DFT results

Formula  Symmetry  Case  Functional  Remark  Result  experiment
half-Heusler TiPtGe  F-43m  -  PBEsol  -  shear modulus (Hill average) 64.63 GPa; Young's modulus (Hill average) 171.9 GPa; elastic constant C11 224.8 GPa; elastic constant C12 140.3 GPa; elastic constant C44 85.95 GPa  -
hexagonal close-packed tin  -  at 1.5 GPa  r2SCAN  -  density of states within about 0.2 eV of the Fermi level 0.477 states/eV per atom  -
monoclinic ordered Cd0.25Zn0.75S0.75Se0.25  Cm  -  PET-MAD-S 1.6 (machine-learned potential)  -  shear modulus (Hill average) 26.17 GPa; Young's modulus (Hill average) 69.46 GPa; Poisson's ratio (Hill average) 0.327; longitudinal speed of sound in a polycrystal 4.699 km/s; transverse speed of sound in a polycrystal 2.381 km/s; elastic Debye temperature 284.7 K  -
hexagonal Tl3Mg  P63/mmc  -  WC  doubtful  density of states within about 0.2 eV of the Fermi level 0.446 states/eV per atom  -
Sc3Al2B3N8  Pmm2  -  PBE+D3(BJ)  -  volume 12.1 Å³ per atom  -
hcp Y  P63/mmc  -  PBEsol  -  volume 31.2 Å³ per atom  volume = 33.79 Å³/atom (diffraction)
2H-tungsten diselenide  P63/mmc  +3% uniaxial strain along [11-20]  CHGNet 0.3.0+D3(BJ) (machine-learned potential)  -  energy relative to the unstrained cell 6.249 meV/atom; uniaxial stress, positive in tension 3.116 GPa  -
C40 chromium disilicide  P6222  -  SevenNet-l3i5 (machine-learned potential)  without LO-TO splitting  highest zone-center phonon 391 cm⁻¹  highest zone-centre phonon = 456 cm⁻¹ (single crystal, 295 K, circularly polarised Raman)
cubic lithium monosilicide  Fd-3m  -  SevenNet-l3i5 (machine-learned potential)  -  lowest optical phonon at the zone centre (negative if imaginary) -141.8 cm⁻¹  -
trigonal VTaNbC3  P3m1  -  PET-OMat-S (machine-learned potential)  -  volume 10.6 Å³ per atom  -
In2GaAlSb4  R3m  -  SevenNet-0+D3(BJ) (machine-learned potential)  -  shear modulus (Hill average) 12.51 GPa; Young's modulus (Hill average) 34.33 GPa; elastic constant C11 60.94 GPa; elastic constant C12 36.31 GPa; elastic constant C13 35.42 GPa; elastic constant C33 66.59 GPa  -
monoclinic Ta2Se5  C2/m  -  RPBE  doubtful: it relaxed to a cell whose proportions differ from the given one's by over 8%  density of states within about 0.2 eV of the Fermi level 0.102 states/eV per atom  -
monoclinic BeSiCO  Pm  -  PBEsol  -  volume 9.2 Å³ per atom  -
tetragonal CuMnSb  I-4m2  -1% biaxial strain in the (100) plane  PBE  doubtful: the average over energy may be far from the value at the Fermi level itself, and can even change the other way  density of states within about 0.4 eV of the Fermi level 0.373 states/eV per atom  -
trigonal LuScF6  P-3m1  -  PBE  -  lattice constant a 3.816 Å; lattice constant c 8.319 Å; density 5.285 g/cm³; mean distance to the nearest neighbour 2.151 Å  -
GeSb2SeTe3  -  sheet, -1% uniaxial strain along a shortest lattice vector  r2SCAN+rVV10  doubtful  ionization energy 6.02 eV  -
Mo2RuCo  P4/mmm  -  MACE-MPA-0 (machine-learned potential)  without LO-TO splitting  highest zone-center phonon 184 cm⁻¹  -
trigonal Au4Pd5Sn3  P3m1  -  PW91  -  density of states within about 0.4 eV of the Fermi level 0.395 states/eV per atom  -
tetragonal ordered CuGa0.5Al0.5S2  I-4  +2.25% biaxial strain in the (001) plane  PBE  doubtful  longest distance from S to its first shell of neighbours 2.347 Å  -
In2GeSiO7  Cm  -1% biaxial strain in the (001) plane  PBE+rVV10L  -  theoretical smallest direct gap 2.692 eV  -
monoclinic MnCoNi6  C2/m  +1% biaxial strain in the (001) plane  PBEsol  -  density of states within about 0.2 eV of the Fermi level 1.326 states/eV per atom; spin polarisation near the Fermi level -64.85 %; largest spin moment on one atom 3.141 μB  -
ordered In2S0.5SeTe1.5  -  two-dimensional structure, on the lattice of Sb4SSe2Te3  PBE  doubtful  electron affinity 4.00 eV  -
orthorhombic ordered Ge0.5Si0.5O2  Cmmm  +1.5% shear strain between [001] and [010]  PBE  -  mean distance to the nearest neighbour 1.818 Å; shortest distance from O to its first shell of neighbours 1.799 Å; longest distance from O to its first shell of neighbours 1.955 Å  -
BaAlSi  P-6m2  -1.5% biaxial strain in the (0001) plane  PET-OMAD-S (machine-learned potential)  without LO-TO splitting  highest zone-center phonon 431 cm⁻¹  -